First-principles data

At the PET-MAD-S 1.6 (machine-learned potential) level, CsCl-type AlRu shows a bulk modulus K of 200 GPa. Experimentally, AlRu (Pm-3m) has a bulk modulus of 208 GPa.

According to MACE-MPA-0 (machine-learned potential), antiperovskite Ca3PbO has a formation energy from the elements of -1.6 eV/atom.

At the PBE+D3(BJ) level, Mo4SSe5Te2 (space group Pm, #6) (-2.25% strain along the [010] axis, no transverse cell relaxation) shows an average nearest-neighbor distance of 2.518 Å, a minimum first-shell coordination distance d_min of Se of 2.515 Å and a largest Se–ligand distance in the first coordination shell of 2.538 Å.

At the PBE level, t-HfO2 shows a V/N of 11 Å^3/atom. In the lab, HfO2 (P21/c) shows a volume of 11.53 Å³/atom (diffraction).

At the SevenNet-0 (machine-learned potential) level, AuCu5Cl6 (space group P3m1, #156) shows a V/N of 21 Å^3/atom.

At the revPBE level, Fe5Pt3Ni2 (space group P4/mmm) shows a D(E) averaged from about 0.2 eV below to about 0.2 eV above E_F of 0.697 states/eV per atom, a spin polarization near the Fermi level of -52.12 % and a maximum local spin moment of 2.906 Bohr magnetons.

According to PBEsol, wurtzite AlP (space group P63mc) has a wavenumber of the lowest-lying optical phonon at the Brillouin zone centre (negative if imaginary) of 97.85 cm-1, a mean electronic dielectric constant ε_∞ of 8.406, a long-wavelength refractive index n_∞ averaged over polarisation directions of 2.899 and a birefringence (n_e − n_o) of 0.065. Experimentally, AlP (sphalerite, F-43m) has a refractive index of 3.1 (298 K, far infrared, below TO phonon (static)). Experimentally, AlP (zincblende, F-43m) has an electronic permittivity of 7.6 (300 K).

According to PBE, TlGaF4 (space group I-4m2, #119) has a mean electronic dielectric constant ε_∞ of 2.448, a long-wavelength refractive index n_∞ averaged over polarisation directions of 1.565, a birefringence (n_e − n_o) of 0.022 and a wavenumber of the lowest-lying optical phonon at the Brillouin zone centre (negative if imaginary) of -59.56 cm-1.